compound & symmetry & case & theory & remark & result & experiment \\
\hline
Co5GaAl4(101) surface & P4/mmm & 11.1 Å film & GGA-PBEsol & - & work function 4.11 eV & - \\
Sr2AuAl & R3m & neutral Sr vacancy (site 2 of 2), 52-atom cell, from the pure elements & BEEF-vdW & doubtful: it includes the strain energy of another functional's geometry & defect formation energy 1.75 eV & - \\
In2GaAl2As5 & C2 & - & SevenNet-0 (machine-learned potential) & - & lowest optical phonon at the zone centre (negative if imaginary) 72.60 cm⁻¹ & - \\
SrHOI & P63mc & S substituting for I, 1 in 8 & GGA-PBEsol & - & substitution energy 2.30 eV & - \\
Sn3GeSi2 & I-4m2 & - & GGA-PBEsol & doubtful: it relaxed to a cell whose proportions differ from the given one's by over 8% & volume 27.5 Å³/atom & - \\
Ge7Si3C4 & Cm & neutral missing Ge atom (site 3 of 7), 42-atom cell & GGA-PBEsol & - & density of states within about 0.4 eV of the Fermi level 0.234 states/eV per atom & - \\
BaPdCuSb2 & P4/nmm & - & TM & doubtful & density of states within about 0.2 eV of the Fermi level 0.368 states/eV per atom & - \\
CaAl2B2O7 & R-3c & - & r²SCAN & - & lattice constant a 4.829 Å; lattice constant c 46.67 Å; density 2.407 g/cm³; mean distance to the nearest neighbour 1.535 Å; mean distance from Al to its 4 nearest neighbours 1.753 Å & a = 4.81, c = 46.633 Å (single crystal, single-crystal X-ray diffraction) \\
SrAl(11-20) surface & R-3m & 11.2 Å film & HSE03 & - & density of states within about 0.2 eV of the Fermi level 0.749 states/eV per atom & - \\
MgAgZn2 & I-4m2 & neutral Ag-on-Mg antisite, 32-atom cell, from the pure elements & r2SCAN+SOC & doubtful: it includes the strain energy of another functional's geometry & defect formation energy 0.23 eV & - \\
Pb3Sn3S2Se4(10-10) surface & P-3m1 & 7.3 Å film & r²SCAN & - & mean distance to the nearest neighbour 2.758 Å; distance between the film's outermost nuclei 6.523 Å; shortest distance between two atoms 2.702 Å & - \\
Mn2AuC & P63/mmc & neutral missing C atom, 32-atom cell, from the pure elements & GGA-PBEsol & - & defect formation energy 1.64 eV & - \\
Sc5Hf3N8 & R-3m & B substituting for N (next to 3 Hf and 3 Sc), 1 in 16 & r²SCAN & - & substitution energy 3.49 eV & - \\
Ba3Pt7B2 & C2/m & neutral missing Pt atom (13-fold site), 36-atom cell & r²SCAN & - & density of states within about 0.4 eV of the Fermi level 0.287 states/eV per atom & - \\
Mn2Al & I4/mmm & substitutional Co on the Mn site, 1 in 18 & PBEsol+DMFT & - & largest lasting moment of a d shell in the paramagnet 0.494 μB; largest instantaneous moment of a d shell 2.060 μB & - \\
AgRu(11-20) surface & R-3m & 5.4 Å film & DFT-LDA & - & calculated band gap 0.00 eV & - \\
Sc3Ru2Ni & P4/mmm & substitutional Zn on the Ni site, 1 in 4 & MACE-MPA-0 (machine-learned potential) & - & substitution energy 0.24 eV & - \\
Zr5Ga2C3 & C2/m & substitutional Ge on the Ga site, 1 in 6 & SCAN+rVV10 & - & density of states within about 0.4 eV of the Fermi level 0.277 states/eV per atom & - \\
TaPt(110) surface & P4/mmm & 5.9 Å film & DFT-LDA & - & density of states within about 0.2 eV of the Fermi level 0.780 states/eV per atom & - \\
Hf2SnGeO8 & Pmmm & neutral Ge vacancy, 48-atom cell, from the pure elements & r²SCAN & - & defect formation energy 10.25 eV & - \\
La3P2S & P-3m1 & (11-20) surface, 10.5 Å film & optB86b-vdW & - & work function 2.99 eV & - \\
Pd2AgZn6 & P-62m & (10-10) surface, 6.4 Å film & r²SCAN & - & mean distance to the nearest neighbour 2.599 Å; distance between the film's outermost nuclei 4.733 Å; shortest distance between two atoms 2.518 Å & - \\
Bi2Al4O9 & Pbam & substitutional Se on the O site (site 2 of 4), 1 in 18 & optB88-vdW & - & calculated widest gap near the Fermi level 2.008 eV; calculated gap between filled and empty levels 2.008 eV & - \\
monazite-type BiPO4 & P21/c & As substituting for P, 1 in 4 & r2SCAN+rVV10 & - & calculated widest gap near the Fermi level 4.124 eV; calculated gap between filled and empty levels 4.124 eV & undoped BiPO4 (P21/c): band gap 4.49 eV (powder, diffuse reflectance) \\